Computed values

optB86b-vdW predicts that hexagonal K3Bi [P63/mmc] has a volume of 44 Å³ per atom. In experiments on K3Bi (P63/mmc), the volume is 45.17 Å³/atom (diffraction).
HSE06 predicts that Rb<sub>2</sub>CaP<sub>2</sub>O<sub>6</sub> [No. 166] has a volume of 16 Å³ per atom.